Computed values

| Compound | Space group | Case | Method | Remark | Result | lab value |
|---|---|---|---|---|---|---|
| DyCuPb | P63mc | - | HSE12 | doubtful: the cell isn't fully relaxed | magnetization M 1.56 μB/atom | - |
| ScSbSe3 | P21/m | +1.6% (001) biaxial strain | rVV10 | - | average volume per atom 27.6 Å3/atom | - |
| Ni2CoCuIn8 | P422 | constrained to the Ni2AgCuIn8 lattice | r2SCAN | - | electronic DOS in a window of about ±0.4 eV centered on the Fermi energy 0.580 states/eV per atom; polycrystalline shear modulus in the Voigt-Reuss-Hill approximation 18.93 GPa; isotropic Young's modulus in the Voigt–Reuss–Hill (VRH) scheme 51.31 GPa; elastic stiffness coefficient c11 96.64 GPa; elastic stiffness coefficient c12 48.21 GPa; elastic stiffness coefficient c13 46.08 GPa | - |
| LaPtAl2 | Cmcm | - | SevenNet-0 (machine-learned potential) | - | bulk modulus K 69 GPa | - |
| Ca2OsBiO6 | R-3 | -3% biaxial strain in the (0001) plane | PBEsol | - | maximum local spin moment 1.936 Bohr magnetons; strain-induced change in total energy 19.46 meV atom⁻¹; mean in-plane normal stress in the tension-positive convention -8.475 GPa | - |
| Ir2NiCuAl2 | P4mm | - | mBEEF | doubtful: it includes the strain energy of another functional's geometry | ΔHf -0.59 eV per atom | - |
| CdCu7O8 | P3m1 | - | MACE-MPA-0 (machine-learned potential) | without LO-TO splitting | maximum zone-center phonon frequency (no LO-TO splitting) 492 cm-1 | - |
| Fe8P2Sb5As | Cm | - | HSE06 | doubtful: it includes the strain energy of another functional's geometry | ΔHf 0.30 eV per atom | - |
| SrAlGeH | P3m1 | +2% biaxial strain in the (10-10) plane, other dimensions held | HSE06@PBE | - | computed band gap Eg 1.13 eV | - |
| WCoNi6 | Fmmm | - | PBEsol+DMFT | - | computed band gap Eg 0.00 eV | - |
| Pd2Pt2Al | I4/mmm | - | PET-OMat-S (machine-learned potential) | - | average volume per atom 15.0 Å3/atom | - |
| CO2 | Pbcn | P = 1.5 GPa | r2SCAN+rVV10 | - | average volume per atom 12.4 Å3/atom | CO2 (Pa-3) at ambient pressure: volume 14.82 Å³/atom (150 K, diffraction) |